{"formula": "Sb5O7I", "sg": "#14", "xc": "DFT-PBEsol", "remark": "it relaxed far from the starting structure", "volume per atom [A^3/atom]": 19, "measured": "volume = 19.20 Å³/atom (diffraction)"}
{"formula": "CsCl-type AlFe", "xc": "vdW-DF2", "volume per atom [A^3/atom]": 12, "measured": "volume = 12.32 Å³/atom (diffraction)"}
{"formula": "tetragonal TlSe", "xc": "PBE+D3", "volume per atom [A^3/atom]": 28, "measured": "volume = 28.02 Å³/atom (diffraction)"}
{"formula": "Ba3P3O10Cl", "sg": "Pca21", "xc": "vdW-DF3-opt2", "volume per atom [A^3/atom]": 16, "measured": "volume = 16.64 Å³/atom (293 K, diffraction)"}
{"formula": "full-Heusler MnCo2Ge", "xc": "hybrid DFT (HSE06)", "volume per atom [A^3/atom]": 13}
{"formula": "BaCu2GeS4", "sg": "P3121", "xc": "DFT (r2SCAN)", "volume per atom [A^3/atom]": 22, "measured": "BaCu2GeS4 (P31): volume = 21.65 Å³/atom (diffraction)"}
{"formula": "Nb2CAs MAX phase", "sg": "#194", "xc": "vdW-DF3-opt2", "volume per atom [A^3/atom]": 14}
{"formula": "SbTeI", "sg": "#12", "xc": "revPBE", "remark": "it relaxed far from the starting structure", "volume per atom [A^3/atom]": 54, "measured": "volume = 34.63 Å³/atom (diffraction)"}
{"formula": "Ag4V2O7", "sg": "Pbca", "xc": "r2SCAN0", "volume per atom [A^3/atom]": 14}
{"formula": "zircon VErO4", "xc": "rVV10", "volume per atom [A^3/atom]": 13, "measured": "volume = 13.17 Å³/atom (diffraction)"}
{"formula": "spinel Cr2NiO4", "sg": "#227", "xc": "BLYP", "volume per atom [A^3/atom]": 11, "measured": "volume = 10.24 Å³/atom (302 K, diffraction)"}
{"formula": "BiRbGeS4", "sg": "#14", "xc": "hybrid DFT (HSE06)", "volume per atom [A^3/atom]": 29, "measured": "volume = 27.41 Å³/atom (153 K, diffraction)"}
{"formula": "InF3", "sg": "R-3c", "xc": "SCAN", "volume per atom [A^3/atom]": 14, "measured": "volume = 15.19 Å³/atom (diffraction)"}
{"formula": "VTl3S4", "sg": "#217", "xc": "SCAN", "volume per atom [A^3/atom]": 27, "measured": "volume = 26.41 Å³/atom (diffraction)"}
{"formula": "perovskite CoRbF3", "xc": "DFT-PBEsol", "volume per atom [A^3/atom]": 14}
{"formula": "RhLaO3", "sg": "#62", "xc": "r2SCAN+D3", "volume per atom [A^3/atom]": 12, "measured": "volume = 12.43 Å³/atom (294 K, diffraction)"}
{"formula": "WTe2", "sg": "#31", "xc": "PBE+D3", "volume per atom [A^3/atom]": 25}
{"formula": "hexagonal Ni2P", "xc": "optB88-vdW", "volume per atom [A^3/atom]": 11, "measured": "volume = 11.17 Å³/atom (diffraction)"}
{"formula": "spinel CdTm2S4", "xc": "r2SCAN+D3", "volume per atom [A^3/atom]": 24}
{"formula": "shandite-type Sn2Co3S2", "xc": "rev-vdW-DF2", "volume per atom [A^3/atom]": 15, "measured": "volume = 15.54 Å³/atom (diffraction)"}
{"formula": "Al2SrO4", "sg": "#4", "xc": "PBE+D3", "volume per atom [A^3/atom]": 14, "measured": "volume = 13.71 Å³/atom (diffraction)"}
{"formula": "trigonal Te", "xc": "DFT-PBE", "volume per atom [A^3/atom]": 35, "measured": "volume = 33.77 Å³/atom (diffraction)"}
{"formula": "marshite (CuI)", "xc": "BEEF-vdW", "volume per atom [A^3/atom]": 29, "measured": "volume = 27.74 Å³/atom (diffraction)"}
{"formula": "Ag5CsTe3", "sg": "#136", "xc": "revTPSS", "volume per atom [A^3/atom]": 27, "measured": "volume = 27.51 Å³/atom (diffraction)"}
{"formula": "C15 Pt2Ce", "xc": "DFT (LDA)", "volume per atom [A^3/atom]": 18}
{"formula": "L12 Au3Pd", "xc": "PET-MAD (a learned potential that was trained on r2SCAN), at its own relaxed structure and not DFT's", "volume per atom [A^3/atom]": 17}
{"formula": "beta-AuTi3", "sg": "#223", "xc": "vdW-DF2", "volume per atom [A^3/atom]": 18, "measured": "volume = 16.54 Å³/atom (diffraction)"}
{"formula": "cubic SiP2", "xc": "PBE0", "volume per atom [A^3/atom]": 15, "measured": "volume = 15.36 Å³/atom (diffraction)"}
{"formula": "ottemannite Sn2S3", "xc": "MS2", "volume per atom [A^3/atom]": 24, "measured": "volume = 23.34 Å³/atom (diffraction)"}
{"formula": "YbB6", "sg": "#221", "xc": "r2SCAN+D4", "volume per atom [A^3/atom]": 10}
{"formula": "ThCr2Si2-type BaPd2As2", "sg": "I4/mmm", "xc": "revTPSS", "volume per atom [A^3/atom]": 21}
{"formula": "CrNaSi2O6 pyroxene", "xc": "RPBE", "volume per atom [A^3/atom]": 11, "measured": "volume = 10.47 Å³/atom (diffraction)"}